Simulation summary

formula & space group & functional & volume per atom [A^3/atom] & measured \\
\hline
tetragonal Ag$_{2}$Cl$_{2}$O$_{4}$Sr$_{3}$ & #139 & r²SCAN & 17.5 & - \\
orthorhombic CoGe$_{3}$Lu & #65 & r²SCAN & 17.3 & - \\
monoclinic BiGaO$_{3}$ & #8 & r²SCAN & 13.0 & - \\
InSb(P2O7)2 & Pna21 & r²SCAN+rVV10 & 12.6 & - \\
Y2Be3Si6O18 & P6/mcc & r²SCAN & 13.1 & - \\
tetragonal BiLu$_{2}$O$_{4}$Th & #123 & r²SCAN & 17.6 & - \\
ThTcSi & P4/nmm & GGA-PBEsol & 20.3 & - \\
hexagonal HgS$_{2}$Ta & #187 & vdW-DF-cx & 21.0 & - \\
tetragonal Al$_{2}$GaTa & #139 & r²SCAN & 15.6 & - \\
AlB2-type B$_{2}$Zr & #191 & r²SCAN & 10.3 & volume = 10.18 Å³/atom (diffraction) \\
rhombohedral O$_{6}$SbScZn$_{2}$ & #146 & HSE06 & 11.1 & - \\
tetragonal AsK$_{3}$Rh & #129 & GGA-PBEsol & 41.3 & - \\
O3-CoNaO$_{2}$ & #166 & r²SCAN+U & 9.3 & - \\
hexagonal BeNNa & #194 & r²SCAN & 10.0 & - \\
tetragonal Au$_{2}$P$_{2}$Si & #122 & r²SCAN & 18.0 & - \\
monoclinic AuF$_{4}$Li & #14 & r²SCAN+rVV10 & 12.4 & AuF4Li (C2/c): volume = 12.22 Å³/atom (diffraction) \\